Crystal & Symmetry & Case & measured & Method & V/N [A^3/atom] \\
\hline
orthorhombic AgCuSn2 & Pmm2 & - & - & DFT-PBEsol & 21 \\
monoclinic In6AlP3Sb4 & Cm & under 0.5 GPa & - & PET-OMAD-S (machine-learned potential) & 29 \\
Li2FeCoP2 & P-4m2 & - & - & CHGNet 0.3.0 (machine-learned potential) & 13 \\
trigonal La2O2Se & P-3m1 & uniaxial [0001] strain of +1% & unstrained La2O2Se (P-3m1): volume 20.44 Å³/atom (diffraction) & PET-OMat-S (machine-learned potential) & 21 \\
MgCu2-type ZrV2 & - & - & volume 17.09 Å³/atom (diffraction) & MACE-MPA-0 (machine-learned potential) & 17 \\
rhombohedral CdZnSn2O6 & R3 & biaxially strained by -0.75% in the (10-10) plane & - & DFT-PBEsol & 12 \\
cubic GdPt3 & Pm-3m & - & volume 17.12 Å³/atom (diffraction) & PET-OMat-S (machine-learned potential) & 18 \\
PbGe7 & P3m1 & - & - & DFT-PBEsol & 25 \\
YSc2In2N5 & R3m & +1.5% uniaxial strain along [1-100] & - & SevenNet-l3i5+D3(BJ) (machine-learned potential) & 13 \\
NiB & Cmcm & -0.75% uniaxial strain along [001] & unstrained NiB (Cmcm): volume 8.02 Å³/atom (diffraction) & PET-MAD-S 1.6 (machine-learned potential) & 8 \\
monoclinic ordered Si0.5Ge0.5 & P2/c & - & - & PET-MAD-S 1.6 (machine-learned potential) & 17 \\
CsCl-type ScCd & - & - & - & DFT-r2SCAN & 22 \\
HfTaSe4 & P2/m & - & - & PBE+D3(BJ) & 22 \\
monoclinic ZrVC2 & C2/m & - & - & DFT-PBE & 11 \\
A15 V3As & Pm-3n & +1% biaxial strain in the (110) plane & - & DFT-PBEsol & 13 \\
monoclinic ordered SnS0.5Se0.5 & C2/m & - & - & MACE-MPA-0 (machine-learned potential) & 26 \\